Formula	Symmetry	Case	lab value	Method	Remark	Result
GaBiSeO₆	P312, #149	at the lattice parameters of BiGaTeO₆	-	RS-DDH	-	computed smallest direct gap 3.173 eV
Ra₄AsP₃H₄	R3m, #160	-	-	GGA-PBEsol	-	computed smallest direct gap 0.776 eV
CdSiN₂	I4̄2d, #122	-1.5% equibiaxial strain in (001)	-	PBE0	-	computed smallest direct gap 4.408 eV
calcium scandium zirconium oxide CaSc₂ZrO₆	R3, #146	[112̄0]–[0001] shear strain: +2.4%	-	r2SCAN0	-	computed smallest direct gap 7.319 eV
SrZnO2	R-3m	at 12 GPa	SrZnO2 (Pnma): band gap = 3.95 eV (nanostructure, optical absorption edge)	HSE	-	computed smallest direct gap 4.814 eV
TaO₂H	R3m, #160	-	-	QSGW	-	computed smallest direct gap 5.816 eV
potassium lithium lanthanum phosphide KLi₂LaP₂	P3̄m1, #164	-	-	SCAN	-	computed smallest direct gap 1.814 eV
stannite CdCu₂SiTe₄	I4̄2m, #121	-1% uniaxial strain parallel to [100]	-	HSE	-	computed smallest direct gap 1.302 eV; energy relative to the unstrained cell 0.360 meV/atom; uniaxial stress, positive in tension -0.404 GPa
KCuH2	C2/m	-	-	RS-DDH	-	computed smallest direct gap 3.276 eV
MgLi₂Sr₂O₂Se₂	I4/mmm, #139	-	-	HSE	-	computed smallest direct gap 4.082 eV
RbMg3ZnPAs2	Pmm2	on the lattice of CsMg3ZnPAs2	-	HSE	-	computed smallest direct gap 1.800 eV
calcium chloride CaCl₄	P1̄, #2	-	-	DD-PBE0	-	computed smallest direct gap 5.035 eV
lead mercury sulfide Pb₄HgS₅	R3̄m, #166	-	-	GGA-PBEsol	-	computed smallest direct gap 0.413 eV
Cu₂CaSiS₄	I4̄2m, #121	+1.6% uniaxial strain parallel to [100]	-	r2SCAN+D3(BJ)	-	computed smallest direct gap 2.290 eV
strontium calcium zinc chloride SrCaZn₂Cl₈	I4̄, #82	-	-	r2SCAN+D4+SOC	-	computed smallest direct gap 5.117 eV
1T-HfS₂	-	-	-	rev-vdW-DF2	doubtful: two programs disagree under rev-vdW-DF2	computed smallest direct gap 1.839 eV